Computed values

Crystal & Symmetry & System & Method & Remark & Result & measured \\
\hline
hcp Pt & P63/mmc & Ru substituting for Pt, 1 in 36 & r²SCAN & doubtful & mean density of states in a window of roughly ±0.4 eV centred on E$_F$ 1.500 states/eV per atom & - \\
Fe$_2$CoNi & Pmmm & - & EAM (force field) & - & B$_0$ 140 GPa & - \\
B31 nickel monosilicide(0 0 1) & - & 5.6 Å film & GGA-PBEsol & - & mean density of states in a window of roughly ±0.2 eV centred on E$_F$ 0.646 states/eV per atom & - \\
In$_3$Al$_2$As$_5$(11$\bar{2}$0) & R3m & 6.3 Å film & r²SCAN+rVV10 & - & ionization potential 5.37 eV & - \\
SnS2 & Fd-3m & (001) surface, 10.4 Å film & HSE06@PBE & - & electron affinity 4.80 eV & SnS2 (2H polytype, hexagonal layered, P-3m1): electron affinity 4.16 eV (single crystal, (001) face, 300 K, IPES and XPS secondary electron cut-off) \\
GaAlAs$_2$ & P1 & $\mathrm{V_{Ga}}$[0] (site 1 of 2), 32-atom cell & HSE & - & calculated largest energy gap near the Fermi level 1.211 eV; calculated energy separation between the highest filled and lowest empty states 0.052 eV; total spin moment m$_s$ of the cell 2.999 μB; largest local magnetic moment (spin contribution) 0.309 μB & - \\
Nb2WCN2(11-20) surface & P3m1 & 7.4 Å thick & GGA-PBE & - & mean density of states in a window of roughly ±0.2 eV centred on E$_F$ 0.564 states/eV per atom & - \\
ZnCdSc4O8 & R3m & - & GGA-PBEsol & - & E$_f$ -2.86 eV/atom & - \\
Hf$_2$TiCN$_2$(11$\bar{2}$0) & P3m1 & 7.9 Å film & GGA-PBEsol & doubtful & mean density of states in a window of roughly ±0.2 eV centred on E$_F$ 0.395 states/eV per atom & - \\
Ge$_2$SiN$_4$ & Pm & $\mathrm{V_{Ge}}$[0] (site 1 of 4), 42-atom cell & r²SCAN & - & total spin moment m$_s$ of the cell 4 μB; largest local magnetic moment (spin contribution) 0.626 μB & - \\
HfCoNiSi2 & C2/m & (010) surface, 3.7 Å film & r²SCAN+rVV10 & doubtful: it includes the strain energy of another functional's geometry & surface energy 2.55 J/m2 & - \\
Na$_2$TaNbO$_6$(11$\bar{2}$0) & R$\bar{3}$ & 5.5 Å film & GGA-PBEsol & - & ionization potential 6.04 eV & - \\
WMo3STe7 & Pm & neutral Mo vacancy (site 2 of 3), 48-atom cell & PBE+D3(BJ) & - & mean density of states in a window of roughly ±0.4 eV centred on E$_F$ 0.387 states/eV per atom & - \\
MoSSe & P$\bar{3}$m1 & 2D sheet, 3 layers & r²SCAN & doubtful & electron affinity 3.92 eV & - \\
antiperovskite Y$_3$TlC & - & $\mathrm{Y_{Tl}}$[0], 40-atom cell, from the pure elements & TPSS & doubtful: it includes the strain energy of another functional's geometry & formation enthalpy 3.51 eV & - \\
Al$_4$PBi$_2$Sb & I$\bar{4}$2m & - & PET-MAD-S 1.6 (machine-learned potential) & - & G$_{Hill}$ 30.30 GPa; Young's modulus (Voigt–Reuss–Hill average) 76.46 GPa; stiffness matrix element C11 80.09 GPa; stiffness matrix element C12 39.49 GPa; stiffness matrix element C13 40.07 GPa; stiffness matrix element C33 82.04 GPa & - \\
NbNiSi(1 1 0) & F$\bar{4}$3m & 5.9 Å film & DFT-LDA & - & surface energy 2.24 J/m2 & - \\
BaSr$_4$O$_5$(0 1 0) & Immm & 5.2 Å film & GGA-PBEsol & - & surface energy 0.45 J/m2 & - \\
C49 hafnium disilicide(0 0 1) & - & 7.3 Å film & GGA-PBE & doubtful: it includes the strain energy of another functional's geometry & surface energy 1.52 J/m2 & - \\
InAl2As3 & P3m1 & (11-20) surface, 4.2 Å film & HSE06@PBE & - & calculated E$_g$ 2.50 eV & - \\
InAl$_4$As$_3$Sb$_2$ & Cm & - & PET-OMAD-S (machine-learned potential) & - & volume 26.4 A^3/atom & - \\
BiFe$_2$AlO$_6$ & R3 & - & GGA-PBE & - & largest local magnetic moment (spin contribution) 3.720 μB & - \\
NiCu(1 1 0) & Pm$\bar{3}$m & 9.8 Å film & GGA-PBEsol & - & surface energy 2.10 J/m2 & - \\
SnGeSi3 & R3m & neutral Ge vacancy (site 1 of 2), 30-atom cell & r²SCAN & - & mean density of states in a window of roughly ±0.4 eV centred on E$_F$ 0.193 states/eV per atom & - \\
rock-salt cesium chloride(0 0 1) & - & 6.9 Å film & GGA-PBE & - & electron affinity 1.13 eV & - \\
GaAlO$_3$(0001) & R$\bar{3}$ & 4.4 Å film & DFT-LDA & - & ionization potential 6.31 eV & - \\
GST124 & R3m & 2D sheet, 2 layers & rev-vdW-DF2 & - & energy of cleavage 0.47 J/m2 & - \\
TiMoN2 & P-6 & Bi substituting for Mo (site 1 of 3), 1 in 9 & SCAN & - & mean density of states in a window of roughly ±0.4 eV centred on E$_F$ 0.191 states/eV per atom & - \\
RuNi(1 1 0) & P4/mmm & 16.5 Å film & GGA-PBEsol & - & E$_{vac}$ − E$_F$ 5.00 eV & - \\
In$_2$GaP$_3$ & I$\bar{4}$m2 & - & GGA-PBE & - & calculated E$_g$ 0.62 eV & - \\
anti-Th3P4-type La$_4$Bi$_3$ & - & - & PBEsol+D3(BJ) & doubtful & mean density of states in a window of roughly ±0.4 eV centred on E$_F$ 1.019 states/eV per atom & - \\
Mg2Zn3S3Se2 & R3m & - & GGA-PBEsol & - & hole conductivity effective mass (directional harmonic mean) 0.400 m_0; G$_{Hill}$ 22.70 GPa; Young's modulus (Voigt–Reuss–Hill average) 60.84 GPa; stiffness matrix element C11 98.30 GPa; stiffness matrix element C12 47.95 GPa & - \\